Calculated properties

Within PBE, a freestanding sheet of Br6Hg2Sn is found to have an average nearest-neighbor distance ⟨d_NN⟩ of 2.874 angstrom, a thickness between the outermost atoms of 3.287 angstrom, a unit cell dimension a of 4.220 angstrom, a lattice parameter b of 21.99 angstrom and a mean distance between the mercury site and the 6 closest atoms of 2.880 angstrom.
Within PBE, Cd2HgS2Se (Imm2) is found to have a computed direct band gap of 0.317 eV.
Within PBEsol, tetragonal FeLa2O6Sc (P4/mmm) (remark: doubtful) is found to have a largest atomic spin magnetic moment of 2.008 μ_B.
A sheet of VCrCl6 (-1% uniaxial strain in its plane, at right angles to a shortest lattice vector) was studied in r²SCAN, where its largest atomic spin magnetic moment equals 2.948 μ_B.
B2 CoSi was studied in r²SCAN (remark: doubtful: it includes the strain energy of another functional's geometry), where its total-energy difference E − E_P213 equals 154.2 meV/atom.
Within LDA, orthorhombic Hf2N4NbTi (Cmmm) (+1% biaxial strain parallel to (001), zero out-of-plane strain) is found to have a density of states within about 0.2 eV of the Fermi energy of 0.410 states/eV per atom.
bct Sn (I4/mmm) was studied in PBE+D3(BJ), where its bulk modulus B_0 equals 53 GPa. Experiment gives it a bulk modulus of 56.65 GPa (body-centered tetragonal, high-pressure phase, extrapolated to zero pressure, diamond anvil XRD).
Within PBEsol, Ta8CN7 (Pm) (-3% uniaxial strain along [100]) is found to have a density of states within about 0.4 eV of the Fermi energy of 0.294 states/eV per atom, an E(ε) − E(0) of 9.048 meV/atom and a uniaxial normal stress (compression negative) of -7.243 GPa.
Within PBE+U, tetragonal O4ScTa (P-4m2) is found to have a volume per atom of 10.8 Å³/atom.
Within PBE, InAg3O2 (Pmma) is found to have a volumetric mass density of 6.517 g/cm3, an average nearest-neighbor distance ⟨d_NN⟩ of 2.131 angstrom, a unit cell dimension a of 7.783 angstrom, a lattice parameter b of 6.317 angstrom, a c of 4.876 angstrom and a mean distance between the silver site and the 2 closest atoms of 2.094 angstrom.
cubic NNb (Fm-3m) was studied in LDA (remark: without LO-TO splitting), where its highest Γ-point phonon frequency equals 419 cm⁻¹.
Within optB88-vdW, rhombohedral Bi2S3Sb2Se3 (R3m) (pressurized to 1 GPa) (remark: doubtful: the gap is so narrow that the bands may be inverted) is found to have a CBM effective mass of 0.18 m₀.
ZrOS (F-43m) was studied in TASK, where its harmonic mean of the directional hole effective masses equals 0.530 m₀.
Within MACE-MPA-0+D3(BJ) (machine-learned potential), Al4PSb3 (Pmm2) (-1% biaxial strain in the (001) plane) is found to have a volume per atom of 26.1 Å³/atom.
Within rev-vdW-DF2, trigonal H2O2Pt (P-3m1) is found to have a volumetric mass density of 8.576 g/cm3, an average nearest-neighbor distance ⟨d_NN⟩ of 1.244 angstrom, a unit cell dimension a of 3.663 angstrom, a c of 3.818 angstrom and a mean distance between the platinum site and the 6 closest atoms of 2.251 angstrom.
trigonal Te2Zr (P-3m1) was studied in rVV10, where its computed electronic band gap equals 0.00 eV.
Within SCAN, trigonal ordered Si0.5Ge0.5 (P3m1) is found to have a volume per atom of 21.3 Å³/atom.
Within HSE06@PBE, La2AlLuO6 (P3m1) is found to have a computed direct band gap of 4.177 eV.
Within MS2, tetragonal AsMo (I41md) is found to have a volume per atom of 15.9 Å³/atom.
orthorhombic CoFeNiPt (Pmmm) was studied in PBEsol, where its magnetic moment per atom equals 1.39 Bohr magnetons per atom. In experiments on Fe0.25Co0.25Ni0.25Pt0.25 (alloy, Fm-3m), the saturation moment per atom is 1.456 μB (50 K, isothermal magnetization curve).
Within MACE-MPA-0 (machine-learned potential), orthorhombic CoFeMnNi5 (Pmm2) is found to have a volume per atom of 11.3 Å³/atom.
Within MACE-MPA-0 (machine-learned potential), trigonal SSe7Sn2W2 (P3m1) (remark: doubtful: it includes the strain energy of another functional's geometry) is found to have a ΔE_f of -0.23 eV/atom.
hexagonal GeIrPd (P63/mmc) was studied in rSCAN, where its computed electronic band gap equals 0.00 eV.
cubic RuV (Pm-3m) (constrained to the VFe lattice) was studied in PET-OMat-S (machine-learned potential), where its bulk modulus B_0 equals 428 GPa.